Computed values

Ti3ZrS8 (#21), -0.5% biaxial strain in the (001) plane / GGA-PBE / volume 21.1 Å³ per atom
PtIn2 (Fm-3m) / MACE-MPA-0 (machine-learned potential) / volume 22.7 Å³ per atom [observed: volume 21.48 Å³/atom (diffraction)]